CdPdO2 in Pmna; HSEsol; theoretical band gap Eg: 2.23 eV
ordered Ba0.75Sr0.25SiN2 in Cm; HSE06@PBE; theoretical band gap Eg: 4.19 eV
Sc2O3 in P-3m1, (0001) surface, 5.5 Å film; GGA-PBE; theoretical band gap Eg: 3.93 eV [observed: bulk Sc2O3 (Ia-3): band gap = 6.3 eV]
MoSn2 in P6_222; DFT-LDA; theoretical band gap Eg: 0.15 eV
PbSnI6 in R3, sheet, 1 layer; PBE+D3(BJ); theoretical band gap Eg: 0.77 eV
tausonite (strontium titanium oxide); HSE; theoretical band gap Eg: 3.25 eV [observed: band gap = 3.1 eV (powder, diffuse reflectance)]
HgIn2Te4 in I-42m; WC; theoretical band gap Eg: 0.32 eV [observed: band gap = 0.9 eV (defect stannite, single crystal, 300 K, direct, E perpendicular to c, electroreflectance)]
ordered GaP0.5As0.5 in C2; PBE0; theoretical band gap Eg: 2.30 eV [observed: GaP0.5As0.5 (alloy, F-43m): band gap = 2.0 eV (300 K)]
(11-20)-oriented barium fluorogermanate surface in R-3m, 3.7 Å film; HSE06@PBE; theoretical band gap Eg: 8.15 eV
Sb2SeSTe in P2/m, sheet, 3 layers; HSE06@PBE; theoretical band gap Eg: 0.92 eV
(111)-oriented simple cubic germanium surface in Pm-3m, 4.6 Å film; r²SCAN; theoretical band gap Eg: 0.00 eV
ordered Cs0.5K0.5GeI3 in R3m; HSEsol; theoretical band gap Eg: 1.45 eV
2H-tungsten disulphide in P6_3/mmc, sheet, 3 layers; DFT-LDA; theoretical band gap Eg: 1.16 eV [observed: WS2 (P63/mmc): optical gap = 1.98 eV (nanostructure, 1 layer, room-temperature photoluminescence)]
BeSnP2 in I-42d, (110) surface, 3.8 Å film; HSE06@PBE; theoretical band gap Eg: 1.67 eV
(0001)-oriented FeCo2 surface in P-3m1, 12.3 Å film; optB88-vdW; theoretical band gap Eg: 0.00 eV
(100)-oriented pyrite palladium diselenide surface, 15.8 Å film; r²SCAN; theoretical band gap Eg: 0.00 eV [observed: PdSe2 (orthorhombic, Pbca): band gap = 0.4 eV (polycrystal, thermal gap, p-type)]